DFT results

- HgMnO3 in Pm-3m, neutral Mn vacancy, 40-atom cell, from the pure elements: r²SCAN E_form 9.3 eV
- MgZn4O5 in No. 139, gallium dopant on a zinc site (site 2 of 2), 1 out of 20: PBEsol (remark: doubtful) substitution energy E_sub 0.2 eV
- Pb4Hf2TiSnO12 in No. 44: SCAN orientationally averaged effective hole mass (harmonic average) 0.643 m₀
- Si3Ge3N8 in Pm, neutral Si vacancy (site 3 of 3), 28-atom cell: PBE (remark: doubtful) largest atomic spin magnetic moment 0.572 Bohr magnetons
- cubic HgTe(110) surface in No. 216, 11.5 Å thick layer: PW91 valence band maximum below the vacuum level 4.8 eV; vs measured: HgTe (F-43m): ionisation energy = 5.5 eV (photoelectric threshold)
- beta-ZrSi in Cmcm: PBE lattice parameter along the a axis 3.777 Å, b-axis lattice constant 9.962 Å, c 3.767 Å; vs measured: a = 3.764, b = 9.917, c = 3.748 Å (diffraction, on the paper's own axes)
- fcc Cu, neutral hydrogen at an interstitial site, 27-atom supercell, elemental reference states: r²SCAN E_form 0.5 eV
- Mg2ZnO3 in P-6m2, In substituting for Mg (site 3 of 3), 1 in 16: r²SCAN lattice parameter along the a axis 3.494 Å, c 12.86 Å, mean dopant–neighbour distance over the 5 closest atoms 2.150 Å, atomic volume change ΔΩ/Ω0 2.255 %